Calculations on GdMoO4Br in P-1 with r2SCAN yield a ΔEf of -2.61 eV per atom.
Calculations on SSc2 in P4/nmm, No. 129 with r2SCAN yield a ΔEf of -1.40 eV per atom.
With r2SCAN, we obtain for HfIr4Mg3 in P4/mmm, No. 123 a ΔEf of -0.67 eV per atom.
Calculations on Ba2O8Pb3 in C2/m, No. 12 with r2SCAN yield a ΔEf of -1.69 eV per atom.
With r2SCAN, we obtain for Ba2Sc2(B2O5)(BO3)2 in C2/c a ΔEf of -3.16 eV per atom.
With optB86b-vdW, we obtain for InSn3Y2 in Amm2, No. 38 a ΔEf of -0.62 eV per atom.
Calculations on B2 ZrCo in Pm-3m (no spin) with r2SCAN yield a ΔEf of -0.12 eV per atom. In experiments on ZrCo (Pm-3m), the formation enthalpy is -71.6 kJ/mol, or -0.371 eV/atom (298 K, direct synthesis calorimetry).
Calculations on Se4SiZn2 in I-4, No. 82 with r2SCAN yield a ΔEf of -0.69 eV per atom.